First-principles data

DFT-PBEsol run on orthorhombic In7N2P3As2 (Imm2) finished: energy of formation = 0.0 eV per atom
DFT-PBEsol run on NiCu2AuSn2 (I4mm) finished: density = 10.66 g/cm³, mean distance to the nearest neighbour = 2.552 Å, lattice constant a = 3.812 Å, lattice constant c = 13.30 Å, mean distance from the Ni site to its 9 nearest neighbours = 2.597 Å
MACE-MPA-0 (machine-learned potential) run on hexagonal Sc2MgC2 (P-6m2) finished: volume = 15 Å³ per atom
DFT-PBE run on cubic Sc2O3, strained +2.25% in shear between [001] and [110] finished: mean electron mass = 1.15 electron masses
DFT-PBE run on monoclinic Fe3Mn (C2/m), (001) biaxial strain, ε∥ = +2%, ε⊥ = 0 (remark: doubtful) finished: net moment = 0.9 μB per atom
PBE0 run on trigonal Nb2SnPb3O9 (P-3m1) finished: calculated smallest direct gap = 3.059 eV
DFT-PBE run on trigonal GaInAs2 (P3m1) finished: volume = 27 Å³ per atom
optB88-vdW run on cubic ZrPbO3 finished: calculated smallest direct gap = 2.495 eV
DFT (LDA) run on PbIn2S2Te2 (R3m) finished: energy of formation = -0.2 eV per atom
DFT-PBE run on orthorhombic NbFeCa2O6 (Pmm2) finished: density = 4.318 g/cm³, mean distance to the nearest neighbour = 2.023 Å, lattice constant a = 3.877 Å, lattice constant b = 8.000 Å, lattice constant c = 4.029 Å, mean distance from the Ca site to its 12 nearest neighbours = 2.803 Å
PET-OMat-S+D3(BJ) (machine-learned potential) run on orthorhombic TiZrPb2O6 (Imm2) finished: volume = 14 Å³ per atom
MACE-MPA-0 (machine-learned potential) run on monoclinic BiK6SbO8 (P2) finished: lowest optical phonon at the zone centre (negative if imaginary) = -29.87 cm⁻¹
DFT-PBE run on orthorhombic GaCo3Tb3 (Cmcm) finished: volume = 19 Å³ per atom
PET-OMat-S (machine-learned potential) run on Mn4N (P-43m) finished: elastic constant C11 = 180.8 GPa, elastic constant C12 = 196.0 GPa, elastic constant C44 = -58.85 GPa
DFT-r2SCAN run on WO3 (Cmcm), +1.5% shear strain between [001] and [100] finished: lowest optical phonon at the zone centre (negative if imaginary) = 71.61 cm⁻¹
DFT-PBEsol run on cubic GeFe2O4 (Fd-3m), (111) in-plane biaxial strain of -0.75% (remark: doubtful) finished: mean in-plane stress, positive in tension = -1.603 GPa
MACE-MPA-0 (machine-learned potential) run on monoclinic Ta3SbO10 (Pm), under uniaxial strain of +1.6% in the [100] direction finished: volume = 17 Å³ per atom
PET-MAD-S 1.6 (machine-learned potential) run on C15 Mg2La finished: energy of formation = -0.2 eV per atom
DFT-PBE run on orthorhombic V2Ca2O5 (Pbam), under uniaxial strain of -2.4% in the [100] direction (remark: not the ground state) finished: net moment = 0.4 μB per atom
PBE+D3(BJ) run on tetragonal ZnSn2MgO4 (P4/nmm), at a pressure of 4 GPa finished: change in volume = -7.816 %
DFT-PBEsol run on AlH3 (R-3c), +2% uniaxial strain along [0001] finished: calculated smallest direct gap = 2.260 eV [observed: unstrained AlH3 (R-3c): optical gap 3.72 eV (powder, UV-vis diffuse reflectance absorption edge)]
DFT-r2SCAN run on tetragonal Hf2CaSrO6 (I-42m), (001) in-plane biaxial strain of -1.2% finished: energy relative to the unstrained cell = 3.892 meV/atom, mean in-plane stress, positive in tension = -3.979 GPa
PW91 run on rhombohedral Sn2CSi2 (R3m) finished: energy of formation = 0.6 eV per atom
GFN1-xTB (tight binding) run on type-VIII clathrate Si, under uniaxial strain of +2.4% in the [001] direction finished: energy relative to the unstrained cell = 3.841 meV/atom, uniaxial stress, positive in tension = 2.149 GPa